With DFT (r2SCAN), we obtain for L12 Pt3Ga (Pm-3m) a total magnetic moment per atom of 0.00 μ_B/atom.
With DFT (r2SCAN), we obtain for Cu3Nb2O8 (P-1) an atomic volume of 11.5 A^3/atom.
With DFT (HSE06), we obtain for CoF2 (cobalt(II) fluoride) (P42/mnm) an E_g (HSE06 starting point for G₀W₀) of 5.02 eV.
With DFT (r2SCAN), we obtain for Fe2Ge (Cmcm) an atomic volume of 12.6 A^3/atom.
Calculations on BeIn2S4 (Fd-3m) with r2SCANh yield a formation energy from the elements of -0.83 eV per atom.
Calculations on Lu2Po2Se (R-3m) with r2SCAN+rVV10 yield an atomic volume of 31.4 A^3/atom.
With DFT (PBE), we obtain for SrSiF6 (I4/m) a density of 2.73 g/cc, a decomposition energy ΔE_d (compound minus competing phases) of -53 meV atom⁻¹ and an E_coh per atom of 5.14 eV per atom.
With hybrid DFT (HSE06), we obtain for Hf(AsO4)Cl (P-1) a computed min. direct gap of 5.00 eV.
Calculations on NaTiCl5 (P1) (nonmagnetic calculation) with r2SCAN+U yield a formation energy from the elements of -1.80 eV per atom.
With r2SCAN+rVV10, we obtain for CsRb3F4 (Pm-3m) a density of 4.18 g/cc, a decomposition energy ΔE_d (compound minus competing phases) of 15 meV atom⁻¹ and an E_coh per atom of 3.75 eV per atom.
As measured, YOCl (P4/nmm) has a volume of 16.75 Å³/atom (diffraction). Calculations on YOCl (yttrium oxychloride) (R-3m) with r2SCAN+D4 yield an atomic volume of 19.4 A^3/atom.
Calculations on Rb3AgSn4 (Pmmn) with DFT (PBE) yield an atomic volume of 41.4 A^3/atom.
Calculations on NaEuIr4P4 (P4/mmm) with DFT (r2SCAN) yield a density of 10.46 g/cc, an E_coh per atom of 5.30 eV per atom and a density of states at the Fermi energy of 0.32 per eV per atom.
Calculations on Re3S4Br (P-1) with r2SCAN+rVV10 yield a total magnetic moment per atom of 0.00 μ_B/atom.
Experiment gives KHg (P-1) a formation enthalpy of -13.4 kcal/mol (triclinic, 298 K). With DFT (r2SCAN), we obtain for KHg (P-1) a formation energy from the elements of -0.27 eV per atom.
Calculations on AgCrTe2 (R3m) with DFT (r2SCAN) yield a density of 6.54 g/cc, a decomposition energy ΔE_d (compound minus competing phases) of 31 meV atom⁻¹ and an E_coh per atom of 3.03 eV per atom.
With hybrid DFT (HSE06), we obtain for YAgOSe (P4/nmm) a computed electronic band gap of 2.01 eV.
Calculations on NaLiBe2N2 (Aea2) (compare: mixture) with RPBE yield a RPBE equilibrium volume of 11.76 A^3/atom and an energy of formation E_f at the RPBE level of -0.617 eV per atom.
With DFT (r2SCAN), we obtain for CsKPd (P63/mmc) a total magnetic moment per atom of 0.00 μ_B/atom.
Calculations on Ra3Ba5Pb4 (P-3m1) with r2SCAN+rVV10 yield a total magnetic moment per atom of 0.00 μ_B/atom.
Calculations on LiMnAlAs2 (P-4m2) with DFT (r2SCAN) yield a maximum local magnetic moment of 4.19 μ_B, a magnetization of 0.00 T and a lowest energy among non-FM spin configurations, referenced to FM of -109.4 meV per magnetic atom.
With r2SCAN+D4, we obtain for C3HN2Br2 (P-1) (no spin) a density of 2.59 g/cc.
Calculations on Cr2S2BrCl (P3m1) with r2SCAN+rVV10 yield a total magnetic moment per atom of 1.00 μ_B/atom.
Calculations on SrC6 (R-3m) with DFT (r2SCAN) yield a total magnetic moment per atom of 0.00 μ_B/atom.
Measurements on Rb2PdC2 (P-3m1) find a volume of 26.30 Å³/atom (diffraction). Calculations on Rb2PdC2 (P-3m1) (compare: mixture) with DFT-LDA yield a LDA equilibrium volume of 24.39 A^3/atom and a LDA-calculated formation enthalpy ΔH_f at 0 K of 0.070 eV per atom.
Calculations on ScNi3B2 (P6/mmm) with DFT (PBE) yield an atomic volume of 10.5 A^3/atom.
With r2SCAN+U, we obtain for MnCl2 (manganese(II) chloride) (Pbcn) a maximum local magnetic moment of 4.49 μ_B, a magnetization of 0.00 T and a lowest energy among non-FM spin configurations, referenced to FM of -31 meV per magnetic atom.
With DFT (r2SCAN), we obtain for BaMg4CdP4 (P-3m1) a density of 3.46 g/cc and an E_coh per atom of 3.17 eV per atom.
Calculations on Bi3O4Cl (C2/c) with DFT (r2SCAN) yield a density of 7.90 g/cc, a decomposition energy ΔE_d (compound minus competing phases) of -3 meV atom⁻¹ and an E_coh per atom of 3.79 eV per atom.
Calculations on AgPdF6 (P-1) with DFT (r2SCAN) yield a computed electronic band gap of 0.61 eV.
With DFT (PBE), we obtain for DyPtAuIn (F-43m) an atomic volume of 20.6 A^3/atom.
Calculations on KNO (C2/m) with DFT (r2SCAN) yield a r2SCAN-calculated ε_inf of 2.49.